optB88-vdW predicts that an ultrathin sheet of ordered W0.5Mo0.5Te2 (space group Pmn21) (thickness of 2 layers) has a vacuum work function of 4.67 eV.
LDA gives a sheet of SnGeBi4Te8 (space group Cm) (2 layers) (remark: doubtful) a vacuum work function of 5.33 eV.
r²SCAN predicts that a (110) slab of Zn2NiPt (approximately 9 Å in thickness, {101}-oriented in the parent tetragonal frame, copper in place of the outermost nickel) has a vacuum work function of 4.86 eV.
GGA-PBEsol gives a (11-20) slab of Au3In2Sb5 (space group R3m) (thickness t = 6.7 Å) a vacuum work function of 4.54 eV.
GGA-PBEsol predicts that a (1 1 0) slab of ordered W0.4Mo0.6 (space group C2/m) (thickness t = 12.6 Å) has a vacuum work function of 4.44 eV.
GGA-PBEsol predicts that the (10-10) surface of MgGeN2 (space group R-3m) (5.1 Å film) has a vacuum work function of 3.61 eV.
GGA-PBEsol gives Bi substituting for Mo (next to 4 S and 2 Se) in a sheet of MoSSe (25% Bi) a vacuum work function of 5.38 eV.
r2SCAN+D3(BJ) gives a neutral In vacancy (V_In) (4-fold site) in a sheet of zinc thioindate (28 atoms/cell) (remark: doubtful) a vacuum work function of 7.02 eV.
rev-vdW-DF2 gives a (1 1 0) slab of Ga2NbTi (space group Pmmm) (thickness t = 9.1 Å) a vacuum work function of 4.86 eV.
GGA-PBEsol predicts that a (0 1 0) slab of PtTiSi (space group Pnma) (thickness t = 3.8 Å) has a vacuum work function of 4.52 eV.
SCAN gives a (111) film of ZrIr3 (about 9 Å thick, with Cd for the outermost Ir) a vacuum work function of 4.33 eV.
r²SCAN predicts that a (1 1 0) slab of Ni3Co2Fe (space group P4mm) (thickness t = 5.2 Å) has a vacuum work function of 4.65 eV.
As measured, MoN (phase not stated) has a work function of 5.33 eV (capacitor top electrode material). LDA predicts that a (11-20) slab of WC-type molybdenum mononitride (thickness t = 12.8 Å) has a vacuum work function of 4.64 eV.
LDA gives a (1 1 0) slab of L10 titanium monoaluminide (thickness t = 6.0 Å) a vacuum work function of 4.11 eV.
r²SCAN predicts that a (1 1 0) slab of ordered Zr0.5Ti0.5Si2 (space group F222) (thickness t = 8.5 Å) has a vacuum work function of 3.98 eV.
GGA-PBE predicts that a (1 0 0) slab of PdPtSi2 (space group Pmn21) (thickness t = 7.2 Å) has a vacuum work function of 4.78 eV.
GGA-PBEsol gives the (001) surface of ZrRuP (space group Pnma) (14.6 Å film) a vacuum work function of 3.50 eV.
GGA-PBE gives a (1 0 0) slab of TiVGe2 (space group Immm) (thickness t = 5.3 Å) a vacuum work function of 4.17 eV.
Experiment gives WN (phase not stated) a work function of 5 eV (capacitor top electrode material). r2SCAN+rVV10 gives the (11-20) surface of delta-WN (space group P-6m2) (10.0 Å film) a vacuum work function of 4.58 eV.
GGA-PBEsol gives Bi substituting for Cu in a sheet of CuO (25% Bi) (remark: doubtful) a vacuum work function of 4.54 eV.
GGA-PBEsol gives a (0 0 1) slab of Ni2BaAs2 (space group C2/m) (thickness t = 7.8 Å) a vacuum work function of 4.11 eV.
GGA-PBEsol predicts that a (1 1 0) slab of RuNi (space group P4/mmm) (thickness t = 9.0 Å) has a vacuum work function of 4.98 eV.
PBE+D3 gives a neutral Te vacancy (V_Te) (next to 3 Bi, 1 In and 2 Sb) in a sheet of InBi2SbTe6 (20 atoms/cell) (remark: doubtful) a vacuum work function of 4.51 eV.
When MnTe (P63mc) is measured, the work function is 4.2 eV (film, UPS). HSEsol predicts that the (11-20) surface of MnTe (space group P63/mmc) (6.2 Å film) (remark: not the ground state; doubtful: this k-mesh is coarse for a metal) has a vacuum work function of 4.64 eV.